ZnAuZr (I4mm) by MS-B86bl → cell volume per atom 17.7 Å^3/atom
epsilon-indium monoselenide by HSE06+D3(BJ) → theoretical E_g^dir 1.166 eV [expt.: band gap = 1.31 eV (4 K, near-band-edge photoluminescence peak)]
beta-Ge3N4 (P63/m), at 15 GPa by r2SCANh → theoretical band-gap energy 4.30 eV
chalcopyrite cadmium germanium phosphide by HISS → theoretical band-gap energy 2.25 eV [expt.: band gap = 1.72 eV (chalcopyrite)]
SnMgNa₂Se₄ (I-4), at 1 GPa by BEEF-vdW → lowest optical phonon frequency at Γ (imaginary shown as negative) 26.96 1/cm
ordered Ge₀.₁₂₅Si₀.₈₇₅ (P-4m2), +3% biaxial strain in the (001) plane by r2SCAN → unit cell dimension a 3.984 Å, c-axis lattice parameter 10.67 Å, mass density 2.640 g cm⁻³, mean nearest-neighbour distance 2.393 Å, smallest first-neighbour distance of silicon 2.387 Å, longest Si bond length in the first coordination shell 2.420 Å
Na₂HOCl (P2₁/m) by MACE-MPA-0 (machine-learned potential) → Voigt–Reuss–Hill shear modulus 7.73 GPa, E_VRH 20.92 GPa, highest Γ-point phonon frequency of the simulation cell 3629 1/cm, polycrystalline Poisson's ratio ν (Hill average) 0.354, longitudinal wave velocity of the polycrystalline aggregate 4.073 km/s, speed of sound (shear waves, polycrystal) 1.938 km/s
A15 Nb₃Te by MS-PBEl → theoretical band-gap energy 0.00 eV [expt.: band gap = 0 eV (A15, a metal, no gap)]
InYH₆ (R-3m) by PET-MAD-S 1.6 (machine-learned potential) → C44 17.43 GPa, polycrystalline Poisson's ratio ν (Hill average) 0.267, longitudinal wave velocity of the polycrystalline aggregate 4.620 km/s, speed of sound (shear waves, polycrystal) 2.605 km/s, θ_D from the mean sound velocity 407.6 K
GaMoTa₂ (P4/mmm) by optB88-vdW → ΔE_f -0.12 eV atom⁻¹
SiHF₃ (trifluorosilane) (Cmc2₁) by rVV10 → cell volume per atom 14.1 Å^3/atom
Pt₃HfS₈ (P-3m1) by LDA (remark: doubtful: it relaxed to a cell whose proportions differ from the given one's by over 8%) → ΔE_f -0.83 eV atom⁻¹
ordered AlP₀.₅As₀.₅ (I-42d) by TASK → m_h* (harmonic average over directions) 0.344 m0
BiNi₂ (Fd-3m) by r2SCAN → lowest optical phonon frequency at Γ (imaginary shown as negative) 29.99 1/cm
RbAsCl₃F (P1), -1.5% biaxial strain in the (001) plane by r2SCAN0 → theoretical band-gap energy 5.63 eV
Mo₂VTiO₆ (R3) by PBEsol (remark: doubtful: it relaxed to a cell whose proportions differ from the given one's by over 8%) → cell volume per atom 10.2 Å^3/atom
SnZrScN (P-3m1) by PET-OMAD-S (machine-learned potential) → C44 72.44 GPa, polycrystalline Poisson's ratio ν (Hill average) 0.269, longitudinal wave velocity of the polycrystalline aggregate 5.598 km/s, speed of sound (shear waves, polycrystal) 3.149 km/s, θ_D from the mean sound velocity 408.6 K
Ba₄ClF₇ (Pm) by r2SCAN+D3(BJ) → electron effective mass m* 0.52 m0
BiIn₂SbS₆ (Pmn2₁) by HSE06 → unit cell dimension a 3.888 Å, lattice parameter b 9.378 Å, c-axis lattice parameter 13.64 Å, mass density 5.027 g cm⁻³, mean nearest-neighbour distance 2.550 Å, smallest first-neighbour distance of sulfur 2.461 Å
AlZn₃Ba₂ (Cm) by HSE06 (remark: doubtful: it includes the strain energy of another functional's geometry) → ΔE_f -0.17 eV atom⁻¹
SnHfO₄ (I-4m2) by r2SCAN → cell volume per atom 13.9 Å^3/atom
NiPt₂Ir (Pmmm) by PET-OMat-S (machine-learned potential) → Voigt–Reuss–Hill shear modulus 88.91 GPa, E_VRH 238.6 GPa, polycrystalline Poisson's ratio ν (Hill average) 0.342, longitudinal wave velocity of the polycrystalline aggregate 4.449 km/s, speed of sound (shear waves, polycrystal) 2.180 km/s, θ_D from the mean sound velocity 300.8 K
TeSe₃O₈ (Ama2), -2% uniaxial strain along [010] by DSH → theoretical band-gap energy 5.79 eV
LaYCo2 (Amm2) by HSE06 → magnetic moment 0.32 μB per atom
Zn₂AsBr (I-42d) by PET-MAD-S 1.6 (machine-learned potential) (remark: without LO-TO splitting) → highest Γ-point phonon frequency 299 1/cm
TaZn3 (P-6m2), on the lattice of TaAu3 by r2SCAN → mean nearest-neighbour distance 2.888 Å, avg. NN distance at the Zn site (12 neighbors) 2.918 Å
AlRuW (I4mm) by MS2 → DOS near E_F (about ±0.2 eV) 0.463 states/eV per atom, mean Fermi velocity ⟨v_F⟩ 4.729 10⁵ m/s
RuMoVTa (P4mm) by r2SCAN → unit cell dimension a 3.109 Å, c-axis lattice parameter 6.227 Å, mass density 11.83 g cm⁻³, mean nearest-neighbour distance 2.663 Å
ordered MgAl₀.₂₅Ga₀.₇₅AsO (P1) by r2SCAN → ΔE_f -1.46 eV atom⁻¹
TaCs₂OBrCl₄ (I4mm) by PBEsol (remark: without LO-TO splitting) → highest Γ-point phonon frequency 908 1/cm
VNb₂Ta₂N₅ (P3m1) by PET-OMAD-S (machine-learned potential) → lowest optical phonon frequency at Γ (imaginary shown as negative) 83.48 1/cm
ordered YCo₂Si₀.₅Ge₀.₅As (Amm2) by HSE06 → magnetic moment 0.36 μB per atom